Crystal & Symmetry & Case & Method & Remark & Result & observed \\
\hline
CeFeGe$_{3}$ & I4mm, tetragonal & - & DFT-PBEsol & doubtful: the average over energy may be far from the value at the Fermi level itself, and can even change the other way & density of states within about 0.2 eV of the Fermi level 1.083 states/eV per atom & - \\
SrLiAuGeS2Se2 & P1 & - & DFT-r2SCAN & - & hole mass (harmonic mean over directions) 0.496 m_e; shear modulus (Hill average) 15.03 GPa; Young's modulus (Hill average) 39.30 GPa; highest zone-centre vibration of the computed cell 417.8 cm⁻¹; Poisson's ratio (Hill average) 0.307; longitudinal speed of sound in a polycrystal 3.263 km/s & - \\
CoPtSi$_{2}$ & P2$_{1}$, monoclinic & - & DFT-r2SCAN & - & formation energy -0.35 eV/atom & - \\
L21 AlCo$_{2}$Mn & - & - & HSE12s & - & calculated band gap 0.00 eV & - \\
Gd$_{3}$SSc & Pm$\bar{3}$m, cubic & - & MACE-MPA-0 (machine-learned potential) & - & formation energy -0.59 eV/atom & - \\
Ge$_{2}$Na$_{5}$ & R$\bar{3}$m, rhombohedral & - & DFT-r2SCAN & - & density 2.657 g/cm³; mean distance to the nearest neighbour 2.899 Å; lattice constant a 5.186 Å; lattice constant c 20.94 Å; mean distance from the Ge site to its 14 nearest neighbours 3.309 Å & - \\
Cl$_{6}$HRu & C2/m, monoclinic & pressurized to 2 GPa & DFT-PBEsol & - & largest spin moment on one atom 1.505 μB & - \\
yttrium disilicide & I4/mmm, tetragonal & - & HSE03 & without LO-TO splitting & highest zone-center phonon 519 cm-1 & - \\
RuCo2NiSi8 & P4/mmm & +1% biaxial strain in the (001) plane & DFT-r2SCAN & - & volume 13.2 Å³/atom & - \\
AlC$_{2}$Ti & P4/mmm, tetragonal & - & DFT-r2SCAN & - & volume 10.0 Å³/atom & - \\
CdSbAs & P3m1 & - & rev-vdW-DF2 & - & elastic Debye temperature 189.3 K & - \\
In2PAs & P3m1 & - & DFT-r2SCAN & - & density 5.141 g/cm³; mean distance to the nearest neighbour 2.588 Å; lattice constant a 4.239 Å; lattice constant c 13.93 Å; mean distance from the As site to its 4 nearest neighbours 2.625 Å & - \\
Cr$_{3}$V & Fm$\bar{3}$m, cubic & - & RPA@r²SCAN & - & formation energy -0.04 eV/atom & - \\
AlAsGaIn$_{2}$N$_{3}$ & Pm, monoclinic & - & DFT-r2SCAN & - & calculated band gap 0.00 eV & - \\
Al$_{2}$O$_{5}$Sn & Cmcm, orthorhombic & - & DFT-r2SCAN & - & electron effective mass 0.40 m_e & - \\
BiInS$_{2}$ & C2/m, monoclinic & pressurized to 4 GPa & DFT-HSE06 & - & density of states within about 0.4 eV of the Fermi level 0.117 states/eV per atom & - \\
Ca$_{2}$Cl$_{2}$SiSr & Immm, orthorhombic & - & MS0 & - & calculated band gap 0.33 eV & - \\
Cd5Sn3Se8 & R-3m & - & DFT (LDA) & doubtful: it includes the strain energy of another functional's geometry & formation energy -0.43 eV/atom & - \\
tungsten(VI) oxide & Pbcm, orthorhombic & uniaxially strained by +1.5% along [100] & DFT-r2SCAN & - & volume 14.0 Å³/atom & unstrained WO3 (P21/c): volume = 13.22 Å³/atom (diffraction) \\
Mn3HgS2Se2 & R3m & - & WC & not the ground state & density of states within about 0.2 eV of the Fermi level 0.216 states/eV per atom; spin polarisation near the Fermi level -67.25 %; largest spin moment on one atom 4.372 μB & - \\
CsLaO$_{8}$Te$_{2}$ & P$\bar{3}$m1, trigonal & - & HSE06+BSE & doubtful & binding energy of the lowest direct exciton 2.360 eV; energy of the lowest bright exciton 2.482 eV & - \\
RbIrS2 & R-3m & - & DFT-PBEsol & - & calculated band gap 1.10 eV & - \\
TiAlGe & P-62m & - & r²SCAN+SOC & - & magnetic moment 0.18 μB/atom & - \\
Br$_{2}$CaCd & R$\bar{3}$m, rhombohedral & - & DFT-PBEsol & doubtful: two programs disagree under PBEsol & volume 39.3 Å³/atom & - \\
AgC$_{2}$CuF$_{6}$O$_{6}$S$_{2}$ & R3, rhombohedral & - & DFT (LDA) & - & formation energy -1.38 eV/atom & - \\
AlB$_{2}$GaInN$_{5}$ & Cm, monoclinic & ε$_{biax}$ = -0.8% in the (001) plane & DFT-PBEsol & - & volume 9.3 Å³/atom & - \\
CrRuTaV & P4mm, tetragonal & - & DFT-PBEsol & - & volume 13.7 Å³/atom & - \\
Nb$_{6}$PdTa & I4/mmm, tetragonal & - & DFT (LDA) & - & calculated band gap 0.00 eV & - \\
Ag3BiSe4 & I-42m & - & PET-OMAD-S (machine-learned potential) & - & formation energy -0.03 eV/atom & - \\
AsB$_{3}$N$_{2}$ & I$\bar{4}$m2, tetragonal & ε = -3.6% along [001], all other strain components zero & GFN1-xTB (tight binding) & - & energy relative to the unstrained cell 17.14 meV/atom; uniaxial stress, positive in tension -18.81 GPa & - \\
Al$_{6}$Ti$_{2}$Zr & P6/mmm, hexagonal & - & PBEsol+SOC & - & density of states within about 0.2 eV of the Fermi level 0.771 states/eV per atom & - \\
BeCdS$_{4}$Zn$_{2}$ & P$\bar{4}$2m, tetragonal & - & DFT-PBEsol & - & lowest optical phonon at the zone centre (negative if imaginary) 72.94 cm⁻¹; mean electronic relative permittivity 6.002; long-wavelength refractive index (mean over directions) 2.450; birefringence (extraordinary less ordinary index) -0.021 & - \\